Calculated properties

Compound & Symmetry & System & Method & Remark & Calculated E$_{g}$ [eV] & experiment \\
\hline
Na$_{3}$P & Fm$\bar{3}$m & - & r2SCAN meta-GGA & - & 1.28 & - \\
Li2MnF5 & C2/c & - & GGA-PBEsol & not the ground state & 0.80 & - \\
anatase HfO$_{2}$ & - & - & GGA-PBE & - & 4.47 & HfO2 (phase not stated): band gap 6.0 eV (gate oxide) \\
ordered Sc$_{0.25}$In$_{0.25}$Al$_{0.25}$Ga$_{0.25}$N & Imma & +1.6% (010) biaxial strain, out-of-plane dimension fixed & DFT-LDA & - & 1.55 & - \\
HfSc$_{3}$N$_{4}$ & Pm$\bar{3}$m & +3% strain along the [001] axis, no transverse cell relaxation & RPBE & - & 0.00 & - \\
ordered Ba$_{0.5}$Sr$_{0.5}$HfO$_{3}$ & P4/mmm & - & GGA-PBEsol & - & 3.57 & - \\
BaPbHf2O6 & P4/mmm & -2.4% biaxial strain in the (001) plane & HSE06@PBE & - & 4.61 & - \\
h-BN & P6$_{3}$/mmc & - & GW (G₀W₀@PBE) & - & 5.08 & band gap 6.0 eV (hexagonal) \\
ordered Ta$_{1.5}$Nb$_{0.5}$O$_{5}$ & Amm2 & - & WC & - & 2.46 & - \\
CdZrCSe & P3m1 & - & r2SCAN meta-GGA & - & 1.09 & - \\
Hf2VS3Te3 & Cm & - & vdW-DF & doubtful & 0.00 & - \\
WVC$_{2}$ & Pmm2 & under biaxial strain of +2% in the (001) plane & optB88-vdW & - & 0.00 & - \\
InAlO3 & R3m & - & HSE06@PBE & - & 3.86 & - \\
ScAlN2 & P3m1 & - & GW (G₀W₀@PBE) & - & 4.10 & - \\
ordered GaTe$_{0.25}$Se$_{0.75}$ & P3m1 & under biaxial strain of +1% in the (0001) plane & PBE+D3(BJ) & - & 0.26 & - \\
PbSnO$_{3}$ & Pm$\bar{3}$m & at the lattice parameters of PbTiO$_{3}$ & HSE03 & - & 3.90 & unstrained PbSnO3 (Fd-3m): band gap 2.8 eV (powder, UV-vis diffuse reflectance) \\
CdZnS2 & P-4m2 & on the lattice of CdZnSe2 & GW (G₀W₀@PBEsol) & - & 1.81 & - \\
half-Heusler TiPtGe & F$\bar{4}$3m & under biaxial strain of +0.8% in the (001) plane & WC & - & 0.84 & - \\
TiSn4S8Se2 & P3m1 & - & HSE06 hybrid DFT & - & 0.80 & - \\
TiMoCu$_{6}$ & Pmm2 & - & rSCAN & - & 0.00 & - \\
GeSSe & P1 & - & HSE03 & - & 2.17 & - \\
CaZnSi$_{2}$O$_{6}$ clinopyroxene & - & - & LAK & - & 5.27 & - \\
FeGe$_{2}$SeTe$_{2}$ & P3m1 & - & GGA-PBEsol & not the ground state & 0.00 & - \\
WSTe & P6$_{3}$mc & - & GW (G₀W₀@PBE) & - & 0.89 & - \\
rock-salt LiBr & Fm-3m & - & GLLB-SC & - & 8.52 & band gap 7.6 eV \\
Pb$_{2}$HfSnO$_{6}$ & P4mm & - & LDA (VWN) & - & 2.39 & - \\
BiSbSeTe$_{2}$ & R3m & - & GW (G₀W₀@PBE) & doubtful: the gap is so narrow that the bands may be crossed or inverted & 0.12 & - \\
ordered W$_{0.25}$Mo$_{0.75}$S$_{2}$ & P$\bar{6}$m2 & under biaxial strain of -1% in the (0001) plane & optB88-vdW & - & 0.80 & - \\
InBNSb & P3m1 & under biaxial strain of +1.2% in the (0001) plane & r2SCAN meta-GGA & - & 0.00 & - \\
PtLiSi & F$\bar{4}$3m & +3% (001) biaxial strain, out-of-plane dimension fixed & AM05 & - & 0.00 & - \\
Li$_{2}$SnF$_{6}$ & P$\bar{3}$1m & - & r2SCAN meta-GGA & - & 6.26 & - \\
ordered GeS$_{0.25}$Se$_{0.75}$ & Pm & - & HSE06 hybrid DFT & - & 1.31 & GeS0.25Se0.75 (alloy, Pnma): band gap 1.27 eV (nanostructure, diffuse reflectance) \\